{"formula": "Sc2AuIn", "sg": "P4/mmm", "case": "at 1 GPa", "xc": "BLYP", "atomic volume [Å³ per atom]": 21.8}
{"formula": "CoGe2", "sg": "Fm-3m, cubic", "xc": "DFT (LDA)", "atomic volume [Å³ per atom]": 14.2}
{"formula": "CaCd2ZnO4", "sg": "Imma, orthorhombic", "xc": "evGW0@r2SCAN", "calculated Eg [eV]": 1.86}
{"formula": "zinc-blende CdTe", "sg": "F-43m", "case": "+0.8% uniaxial strain along [110]", "experiment": "unstrained CdTe (F-43m): volume 34.01 Å³/atom (diffraction)", "xc": "DFT-PBEsol", "atomic volume [Å³ per atom]": 34.3}
{"formula": "NbIn3", "sg": "Fmmm, orthorhombic", "xc": "HSE12s", "atomic volume [Å³ per atom]": 20.6}
{"formula": "MnNiPdO6", "sg": "P312, trigonal", "xc": "DFT (LDA)", "maximum site-projected spin moment [μB]": 2.351}
{"formula": "VZn2Al", "sg": "P4/mmm, tetragonal", "xc": "DFT-PBEsol", "atomic volume [Å³ per atom]": 13.6}
{"formula": "Hf2ZrRh", "sg": "P4/mmm, tetragonal", "xc": "DFT-r2SCAN", "electron-phonon resistivity at 300 K [μΩ·cm]": 47.9}
{"formula": "HfPb2GeO8", "sg": "Cmm2", "case": "on the lattice of HfSn2GeO8", "xc": "MGGAC", "calculated Eg [eV]": 1.96}
{"formula": "Cu2ZnSiSe2Te2", "sg": "Fmm2, orthorhombic", "xc": "DFT-r2SCAN", "remark": "without LO-TO splitting", "highest phonon wavenumber at q = 0 (without LO–TO splitting) [cm^-1]": 371}
{"formula": "Cu4TaNb3O12", "sg": "C2, monoclinic", "xc": "r2SCAN+D3(BJ)", "remark": "doubtful", "electron band mass [m_e]": 2.72}
{"formula": "MgSnSe2", "sg": "R-3m, rhombohedral", "case": "at a pressure of 2 GPa", "xc": "SevenNet-0 (machine-learned potential)", "remark": "without LO-TO splitting", "highest phonon wavenumber at q = 0 (without LO–TO splitting) [cm^-1]": 275}